Computed values

Ti2C in Fd-3m (-2% biaxial strain in the (001) plane) was studied in GFN1-xTB (tight binding), where its energy relative to the unstrained structure equals 9.878 meV/atom and its average in-plane stress (tensile positive) equals -6.660 GPa.
Within r2SCAN, rhombohedral AlSc2N3 in R3 is found to have a theoretical E_g of 1.78 eV.
Within SevenNet-0 (machine-learned potential), Ba2SnO4 in Pnma is found to have a cell volume per atom of 20.0 A^3/atom. Experiment gives Ba2SnO4 (I4/mmm) a volume of 16.17 Å³/atom (diffraction).
Within HSE06@PBE, monoclinic Al2LiNaO4 in Pc is found to have a theoretical E_g of 5.74 eV.
Within SevenNet-0 (machine-learned potential), RuPtNi2Al4 in R-3m is found to have a C44 of 27.82 GPa, a Poisson's ratio from the Hill-averaged bulk and shear moduli of 0.415, a polycrystalline P-wave velocity of 5.174 km s⁻¹, a transverse elastic wave velocity in the polycrystal of 1.970 km s⁻¹ and a Debye temperature derived from elastic moduli of 282.3 K.
Within PBEsol, trigonal AlIn5P4As2 in P3m1 is found to have a cell volume per atom of 25.4 A^3/atom.
Within PET-OMat-S (machine-learned potential), rhombohedral Co4GeSi3 in R3 (+2.25% shear deformation between [11-20] and [0001]) is found to have an energy relative to the unstrained structure of 1.753 meV/atom and a shearing stress (τ) of 2.215 GPa.
Within SCAN, α-cristobalite-like carbon dioxide is found to have a hole effective mass (harmonic mean over directions) of 1.399 m_e.